Crystal & Space group & System & Theory & Remark & Result & experiment \\
\hline
AuGaIn₂O₆ & P-1 & - & r2SCAN meta-GGA & - & mean electron mass 0.25 m_e & - \\
ordered Li₃As₀.₅P₀.₅ & P-6m2 & - & HSEsol & - & calculated band gap 1.16 eV & - \\
SnZr₂Mg & P4/mmm & - & DFT (PBEsol) & - & energy of formation -0.35 eV/atom & - \\
Cd5ZnS5Te & Cm & - & PET-OMat-S (machine-learned potential) & - & lowest optical phonon at the zone centre (negative if imaginary) -66.65 cm⁻¹ & - \\
alpha-cristobalite silica & - & biaxially strained by -0.5% in the (001) plane & r2SCAN meta-GGA & - & volume 14.2 Å³/atom & unstrained SiO2 (P41212): volume 14.27 Å³/atom (diffraction) \\
MgLu3O & Pmmm & on the lattice of MgSc3O & DFT (PBEsol) & - & electron-phonon coupling constant λ 0.412; electrons' mean free path at 300 K 5.165 nm & - \\
Ni₅Mo & Cmmm & - & HSEsol & - & calculated band gap 0.00 eV & - \\
PbSr₆O₈ & Fm-3m & - & DFT (PBEsol) & doubtful & hole mass (harmonic mean over directions) 4.675 m_e & - \\
SnOsBe & I4mm & - & DFT (PBEsol) & - & shear modulus (Hill average) 117.6 GPa; Young's modulus (Hill average) 287.9 GPa; elastic constant C11 341.2 GPa; elastic constant C12 114.1 GPa; elastic constant C13 94.74 GPa; elastic constant C33 285.7 GPa & - \\
CrHf₂N₃ & Immm & biaxially strained by -0.75% in the (001) plane & r2SCAN+rVV10 & - & density of states within about 0.2 eV of the Fermi level 0.242 states/eV per atom; spin polarisation near the Fermi level -10.05 %; largest spin moment on one atom 2.660 μB & - \\
ZnN₆ & P2₁/c & uniaxially strained by +1.5% along [010], zero transverse strain & r2SCAN+D3(BJ) & - & mean distance to the nearest neighbour 1.278 Å; shortest distance from Zn to its first shell of neighbours 1.977 Å; longest distance from Zn to its first shell of neighbours 2.033 Å & - \\
TaAg₃S₃Te & R3m & - & r2SCAN meta-GGA & - & calculated band gap 1.95 eV & - \\